Simulation summary

| Compound | Space group | Case | experiment | Theory | Volume [Å³/atom] |
|---|---|---|---|---|---|
| hexagonal Ni₃P₂Y | P6/mmm | - | - | r2SCAN meta-GGA | 13.5 |
| monoclinic sodium hexathiohypodiphosphate (Na₄P₂S₆) | C2/m | - | - | HSE06 hybrid DFT | 23.1 |
| monoclinic GaLiN₄Si₂ | Cc | - | - | HSE06 hybrid DFT | 9.8 |
| rhombohedral actinium oxyfluoride (AcOF) | R3̄m | - | - | r2SCAN meta-GGA | 17.8 |
| CrMnAs2 | P-3m1 | - | - | DFT (PBE) | 16.0 |
| cubic BiPmRh₄ | F4̄3m | - | - | r2SCAN meta-GGA | 17.9 |
| tetragonal FeLaNaO₄ | P4/nmm | - | - | r2SCAN+U+rVV10 | 12.7 |
| AcSn2Br7 | P21/m | - | - | r2SCAN+rVV10 | 33.0 |
| tetragonal B₂GeHfNb₄ | I4/mcm | - | - | r2SCAN meta-GGA | 14.7 |
| Ca3As2 | P-4m2 | - | - | r2SCAN+rVV10 | 33.0 |
| cubic F₆LiRb₂Sc | Fm3̄m | - | - | HSE06 hybrid DFT | 14.8 |
| RbZnScF6 | Imma | no spin | - | r2SCAN meta-GGA | 16.6 |
| Na2Tl4(CO3)3 | Cm | - | - | r2SCAN meta-GGA | 16.6 |
| tetragonal MgNaSb | P4/nmm | - | volume = 27.57 Å³/atom (diffraction) | r2SCAN+rVV10 | 27.0 |
| tetragonal FeN₂Na | I4̄2d | - | - | r2SCAN meta-GGA | 12.3 |
| orthorhombic CuLa₂NSe₂ | Ibam | - | - | DFT (PBE) | 24.6 |